First-principles data

[BEEF-vdW] rock-salt LaN (Fm-3m): speed of sound for longitudinal waves = 5.56 km s⁻¹, transverse sound velocity = 3.12 km s⁻¹, Debye temperature θ_D = 388 K [expt.: Debye temperature = 300 K (calorimetric)]
[revPBE+D3] KF (Fm-3m, No. 225): speed of sound for longitudinal waves = 4.53 km s⁻¹, transverse sound velocity = 2.60 km s⁻¹, Debye temperature θ_D = 313 K [expt.: longitudinal speed of sound = 4.641 km/s (298 K), transverse speed of sound = 2.587 km/s (298 K), Debye temperature = 321.4 K (rock salt, single crystal, 298 K, from elastic constants, Hill average of room-temperature elastic constants, ultrasonic pulse)]
[BLYP] half-Heusler MnNiSb: speed of sound for longitudinal waves = 4.52 km s⁻¹, transverse sound velocity = 2.38 km s⁻¹, Debye temperature θ_D = 301 K [expt.: Debye temperature = 312 K (bulk value, inelastic neutron scattering)]
[vdW-DF-cx] NaCl-type KBr: speed of sound for longitudinal waves = 3.03 km s⁻¹, transverse sound velocity = 1.71 km s⁻¹, Debye temperature θ_D = 164 K [expt.: longitudinal speed of sound = 3.051 km/s (rock salt, single crystal, 300 K, Hill average of single-crystal constants, ultrasonic pulse), transverse speed of sound = 1.695 km/s (isotropic speed), Debye temperature = 177 K (rock salt)]